First-principles data

optB88-vdW gives SnGeSiO₆ in P312 (-4.5% (0001) biaxial strain) a mean atomic volume of 9.4 Å^3/atom.

DFT-LDA gives AlN (aluminium nitride) in F4̄3m (-1.5% [111] uniaxial strain) an energy difference ΔE with respect to the unstrained lattice of 3.176 meV atom⁻¹ and a σ (uniaxial, tension positive) of -6.704 GPa.

DFT (PBEsol) predicts that HfZr₂N₂ in Immm (remark: without LO-TO splitting) has a highest Γ-point phonon frequency of 546 cm-1.

r²SCAN+SOC gives Fr2TlIn3Cl6 in Amm2 (remark: doubtful: the cells may differ in a second way, such as a distortion that only some of them made, so their differences needn't come from the stated change) a mean atomic volume of 37.4 Å^3/atom.

HISS gives NiAs-type PtSn in P6₃/mmc (-0.75% (0001) biaxial strain) a mean atomic volume of 19.7 Å^3/atom. Experimentally, unstrained PtSn (P63/mmc) has a volume of 19.81 Å³/atom (diffraction).

DFT (PBEsol) predicts that KMg₂BO₃Br₂ in R32 has a hole effective mass (harmonic mean over directions) of 2.170 m_0, a Voigt–Reuss–Hill shear modulus of 12.43 GPa, a Young's modulus E in the Hill approximation of 32.81 GPa, a C11 of 81.21 GPa, a C12 of 29.87 GPa and a C13 of 16.96 GPa.

DFT-LDA predicts that MgZnO₂ in P4/mmm (+1% [110] uniaxial strain) has a mean atomic volume of 9.3 Å^3/atom.

hybrid DFT (HSE06) gives ZrTi₄HfN₆ in P3m1 a density of states within about 0.4 eV of the Fermi energy of 0.317 states/eV per atom.